Computed values

According to AM05, a neutral interstitial hydrogen atom (H_i) in VO [P4/nmm, tetragonal] (32-atom supercell) (remark: doubtful: the cells may differ in a second way, such as a distortion that only some of them made, so their differences needn't come from the stated change) has a density of states within about 0.4 eV of the Fermi level of 0.486 states/eV per atom.

According to DFT-HSE06, Fe substituting for Pt in L12 CrPt3 [Pm-3m] (1 in 24) has a density of states within about 0.4 eV of the Fermi level of 0.552 states/eV per atom, a spin polarisation near the Fermi level of 20.03 %, a net spin moment of the cell of 30.66 μB and a largest spin moment on one atom of 3.484 μB.

At the optB88-vdW level, a neutral H interstitial in TaIr7 [Fm-3m] (32-atom cell) shows a density of states within about 0.4 eV of the Fermi level of 0.715 states/eV per atom.

According to r2SCAN+D3(BJ), InGaS2 [C2/m] has a volume of 23.9 Å³ per atom.

At the rev-vdW-DF2 level, a cadmium-on-titanium substitution (Cd_Ti) in 1T-TiS2 (1/9 substitution) (remark: doubtful: it includes the strain energy of another functional's geometry) shows a substitution energy of 4.95 eV.

According to DFT-r2SCAN, a neutral vacant calcium site (Va_Ca) in CaPt3B [Pm, monoclinic] (30-atom supercell) has a mean outward shift of the defect site's first shell of neighbours of -0.203 Å and a largest shift of a host atom of 1.406 Å.

According to DFT-PBEsol, the (100) face of BiInO3 [Pna21, orthorhombic] (film 11.9 angstroms in thickness) has a calculated band gap of 2.31 eV.

At the DFT-PBEsol level, ScAgGe [P-62m, hexagonal] shows a density of states within about 0.2 eV of the Fermi level of 0.190 states/eV per atom.

According to r2SCAN+SOC, a neutral vacant aluminum site (Va_Al) (site 4 of 5) in ZnGa3Al12 [P4/mmm, tetragonal] (32-atom supercell) has a density of states within about 0.4 eV of the Fermi level of 0.381 states/eV per atom.

According to DFT-HSE06, Sc2PdAg [P4/mmm, tetragonal] has a calculated band gap of 0.00 eV.

According to PET-OMat-S (machine-learned potential), Pt4Ni4Ga [I4/mmm] has an elastic constant C44 of 103.3 GPa, a Poisson's ratio (Hill average) of 0.337, a longitudinal speed of sound in a polycrystal of 4.536 km/s, a transverse speed of sound in a polycrystal of 2.249 km/s and an elastic Debye temperature of 316.9 K.

At the DFT (LDA) level, Hf substituting for Sb (site 2 of 2) in a sheet of Bi3InSb2Te9 (1 in 4) (remark: doubtful) shows a work function of 4.56 eV.

At the DFT-PBEsol level, HfZr3Nb [P-1, triclinic] shows a density of states within about 0.2 eV of the Fermi level of 1.333 states/eV per atom, a shear modulus (Hill average) of 28.96 GPa, a Young's modulus (Hill average) of 79.62 GPa, a Poisson's ratio (Hill average) of 0.375, a longitudinal speed of sound in a polycrystal of 4.101 km/s and a transverse speed of sound in a polycrystal of 1.835 km/s.

At the DFT-HSE06 level, the (001) surface of Sr2TaN3 [C2/c] (18.7 Å film) shows a surface energy of 0.91 J/m².

According to DFT (LDA), SnGeTe3 [P-31m] has a lowest optical phonon at the zone centre (negative if imaginary) of 21.83 cm⁻¹.

At the DFT-r2SCAN level, RaRhF6 [R-3m, rhombohedral] shows a net magnetic moment of 0.12 μB per atom.

At the DFT-PBEsol level, a neutral V vacancy (14-fold site) in V6Al2C [Immm] (36-atom cell) shows a density of states within about 0.4 eV of the Fermi level of 0.830 states/eV per atom.

According to DFT-HSE06, the (11-20) face of FeIr2Pd [R-3m, rhombohedral] (film 5.4 angstroms in thickness) has a net magnetic moment of 1.31 μB per atom.

According to DFT-r2SCAN, an iridium-on-ruthenium substitution (Ir_Ru) in RuAgF6 [P-31c, trigonal] (1/6 substitution) (remark: doubtful) has a substitution energy of 2.04 eV.

At the DFT-PBEsol level, the (010) surface of InGaAs2 [Pmc21] (21.6 Å film) shows a surface energy of 0.53 J/m².

According to DFT-HSE06, ordered Cs0.2Rb0.8Br [I4/mmm, tetragonal] has a calculated band gap of 5.35 eV.

According to GW (G0W0@r2SCAN), CaBi2O4 [C2/m] has a calculated band gap of 2.94 eV.

At the DFT-HSE06 level, the (010) face of Ti3In2Se6 [C2/m, monoclinic] (film 10.6 angstroms in thickness) shows a calculated band gap of 0.00 eV.

At the DFT-HSE06 level, W substituting for Nb (site 1 of 3) in Ta5Nb3C4 [Cm] (16.7% W) shows a density of states within about 0.4 eV of the Fermi level of 0.244 states/eV per atom.

At the r2SCAN+D3(BJ) level, RbLaSe2 [R-3m, rhombohedral] shows a volume of 33.6 Å³ per atom. Experimentally, it has a volume of 33.60 Å³/atom (153 K, diffraction).

According to DFT-HSE06, the (110) face of Sr2PdAg [Fm-3m, cubic] (film 13.2 angstroms in thickness) (remark: doubtful) has a density of states within about 0.2 eV of the Fermi level of 0.425 states/eV per atom.

According to DFT-HSE06, the (0001) face of Ta2W2Mo [R-3m, rhombohedral] (film 13.7 angstroms in thickness) (remark: doubtful: it includes the strain energy of another functional's geometry) has a surface energy of 3.63 J/m².

According to DFT-HSE06, SrRh2Sn2 [P4/nmm, tetragonal] (remark: doubtful: it includes the strain energy of another functional's geometry) has a formation energy of -0.76 eV per atom.

At the mBEEF level, Mn2FeGa [P4/mmm] shows a density of states within about 0.4 eV of the Fermi level of 0.705 states/eV per atom, a spin polarisation near the Fermi level of 22.54 % and a largest spin moment on one atom of 2.875 μB.

At the rev-vdW-DF2 level, a zirconium-on-molybdenum substitution (Zr_Mo) in Cr3Si-type Mo3Sn (1/24 substitution) shows a density of states within about 0.4 eV of the Fermi level of 0.553 states/eV per atom.

According to PET-MAD-S 1.6 (machine-learned potential), Cd5ZnSe6 [P31m] has a formation energy of -0.78 eV per atom.

At the DFT-r2SCAN level, Cd substituting for Cu in L12 AuCu3 [Pm-3m] (1 in 24) shows a lattice constant a of 3.758 Å, a mean distance from the doped site to its 12 nearest neighbours of 2.730 Å and a change in volume per atom of 2.018 %.